{"formula": "orthorhombic Cs2Se3Zr", "sg": "Cmcm, orthorhombic", "xc": "AM05", "volume [Å³ per atom]": 37.5}
{"formula": "triclinic As3GeHg2PSi", "sg": "P1, triclinic", "xc": "r²SCAN+D3(BJ)-ATM", "formation energy [eV per atom]": -0.03}
{"formula": "tetragonal In3NaP2Se2", "sg": "P-4m2, tetragonal", "xc": "PBEsol", "remark": "without LO-TO splitting", "highest zone-center phonon frequency [cm⁻¹]": 322}
{"formula": "tetragonal AlGe2In", "sg": "P4/mmm, tetragonal", "xc": "PBEsol", "remark": "without LO-TO splitting", "highest zone-center phonon frequency [cm⁻¹]": 202}
{"formula": "γ-titanium aluminide", "xc": "PET-OMAD-S (machine-learned potential)", "remark": "without LO-TO splitting", "highest zone-center phonon frequency [cm⁻¹]": 304}
{"formula": "TaIr", "sg": "P4/mmm", "xc": "PBEsol", "elastic Debye temperature [K]": 329.9}
{"formula": "β-aluminum titanate", "xc": "HISS", "calculated smallest direct gap [eV]": 5.804}
{"formula": "cubic BiInMg", "sg": "F-43m, cubic", "case": "at 3 GPa", "xc": "HSE06", "density of states within about 0.2 eV of the Fermi level [states/eV per atom]": 0.220, "mean Fermi velocity [10⁵ m/s]": 7.839}
{"formula": "monoclinic Al2Ga2InP5", "sg": "Cm, monoclinic", "xc": "PBEsol", "static dielectric constant": 12.1}
{"formula": "PdSb2", "sg": "Pnnm", "case": "+1.2% uniaxial strain along [010]", "xc": "vdW-DF3-opt2", "density of states within about 0.2 eV of the Fermi level [states/eV per atom]": 0.405, "energy relative to the unstrained cell [meV/atom]": 1.401, "uniaxial stress, positive in tension [GPa]": 1.486}
{"formula": "wurtzite-stannite copper cadmium germanium sulfide", "sg": "Pmn21, orthorhombic", "xc": "WC", "calculated band gap [eV]": 0.41, "measured": "band gap = 2.05 eV (orthorhombic wurtzite-like, quoted from earlier experiment)"}
{"formula": "hexagonal HfTe", "sg": "P63mc, hexagonal", "xc": "MS-PBEl", "formation energy [eV per atom]": -0.19}
{"formula": "rhombohedral Al2AsIn2P3", "sg": "R3m, rhombohedral", "xc": "LAK", "remark": "doubtful: it includes the strain energy of another functional's geometry", "formation energy [eV per atom]": -0.54}
{"formula": "rhombohedral dimolybdenum nitride", "sg": "R-3m, rhombohedral", "xc": "HISS", "remark": "without LO-TO splitting", "highest zone-center phonon frequency [cm⁻¹]": 687}
{"formula": "tetragonal BaGa3Sn", "sg": "I4mm, tetragonal", "xc": "r2SCAN", "density [g/cm³]": 6.202, "mean distance to the nearest neighbour [Å]": 2.854, "lattice constant a [Å]": 4.834, "lattice constant c [Å]": 10.66, "mean distance from the Sn site to its 5 nearest neighbours [Å]": 2.810}
{"formula": "orthorhombic CaGa2Ni", "sg": "Cmcm, orthorhombic", "case": "keeping the CaZnGa2 lattice", "xc": "r2SCAN", "mean distance to the nearest neighbour [Å]": 2.538, "mean distance from the Ni site to its 9 nearest neighbours [Å]": 2.740}
{"formula": "monoclinic Al6NbTa", "sg": "C2/m, monoclinic", "xc": "PET-OMAD-S (machine-learned potential)", "remark": "without LO-TO splitting", "highest zone-center phonon frequency [cm⁻¹]": 340}
{"formula": "rhombohedral HgPb3Se2Te2", "sg": "R-3m, rhombohedral", "xc": "HSE03", "volume [Å³ per atom]": 30.3}
{"formula": "trigonal Ca2MnO3", "sg": "P-3m1, trigonal", "xc": "PBEsol", "shear modulus (Hill average) [GPa]": 55.37, "Young's modulus (Hill average) [GPa]": 145.4, "elastic constant C11 [GPa]": 215.7, "elastic constant C12 [GPa]": 101.9, "elastic constant C13 [GPa]": 77.72, "elastic constant C33 [GPa]": 223.1}
{"formula": "rhombohedral Ba2CdO6Te", "sg": "R-3, rhombohedral", "case": "(0001) biaxial strain, ε = +3.6%", "xc": "TASK", "calculated band gap [eV]": 2.26, "measured": "unstrained Ba2CdO6Te (I4/m): band gap = 3.3 eV (powder, diffuse reflectance)"}
{"formula": "trigonal Cu2LaO4Y", "sg": "P-3m1, trigonal", "xc": "mBEEF", "mean electron effective mass [electron masses]": 1.01}
{"formula": "La7In", "sg": "Fm-3m", "case": "+1.5% uniaxial strain along [110]", "xc": "r2SCAN", "volume [Å³ per atom]": 34.3}
{"formula": "orthorhombic CoNiPd", "sg": "Imm2, orthorhombic", "xc": "PBEsol", "Poisson's ratio (Hill average)": 0.309, "longitudinal speed of sound in a polycrystal [km/s]": 5.774, "transverse speed of sound in a polycrystal [km/s]": 3.037, "elastic Debye temperature [K]": 442.4}
{"formula": "monoclinic tin sesquioxide", "sg": "C2/m, monoclinic", "xc": "MACE-MPA-0+D3(BJ) (machine-learned potential)", "remark": "without LO-TO splitting", "highest zone-center phonon frequency [cm⁻¹]": 572}